Simulation summary

formula & space group & system & functional & remark & result & expt. \\
\hline
TlHBr2 & - & (100) film, about 7 Å thick (on the ordered crystal's own axes) & LDA & - & theoretical minimum vertical band gap 2.607 eV & - \\
TiSnS4 & P21/c & (001) surface, 6.1 Å film & r2SCAN+SOC & doubtful: the cells may differ in a second way, such as a distortion that only some of them made, so their differences needn't come from the stated change & theoretical minimum vertical band gap 1.232 eV & - \\
indium gallium aluminum antimonide In$_{3}$GaAlSb$_{5}$ & Imm2, no. 44 & (100) surface plane, 4.5 Å film & r2SCAN & - & theoretical minimum vertical band gap 1.152 eV & - \\
lithium gold hydride LiAuH$_{2}$ & R$\bar{3}$m, no. 166 & (11$\bar{2}$0) surface plane, 11.0 Å film & sX-LDA & - & theoretical minimum vertical band gap 2.260 eV & - \\
Cu2HfSe3 & P21/m & sheet, 1 layer & HSE06+D3(BJ) & - & theoretical minimum vertical band gap 1.190 eV; harmonic average of the effective mass of holes over crystal directions 0.515 m₀ & - \\
ordered Si$_{0.5}$Ge$_{0.5}$ & Pmma, no. 51 & (001) surface plane, 16.6 Å film, hydrogen-capped & HSE06 & - & theoretical minimum vertical band gap 1.315 eV & - \\
K$_{2}$PbSSe & P2$_{1}$/m, no. 11 & - & HSE06 & - & theoretical minimum vertical band gap 1.961 eV & - \\
CsThS$_{2}$F & P2$_{1}$/m, no. 11 & (010) surface plane, 10.4 Å film & PBEsol & - & theoretical minimum vertical band gap 2.045 eV & - \\
ordered Mg$_{0.2}$Cd$_{0.8}$Se & Cm, no. 8 & (010) surface plane, 4.3 Å film & HSE06 & - & theoretical minimum vertical band gap 2.978 eV & - \\
ordered HfS$_{1.5}$Te$_{0.5}$ & C2/m, no. 12 & - & r2SCAN & - & theoretical minimum vertical band gap 0.309 eV & - \\
LaBS$_{3}$ & P2$_{1}$/m, no. 11 & (100) surface plane, 15.1 Å film & LAK & - & theoretical minimum vertical band gap 2.148 eV & bulk LaBS3 (Pna21): band gap = 3.18 eV \\
Ag$_{2}$GeO$_{3}$ & Cmc2$_{1}$, no. 36 & (100) surface plane, 9.7 Å film & PBEsol & - & theoretical minimum vertical band gap 0.560 eV & - \\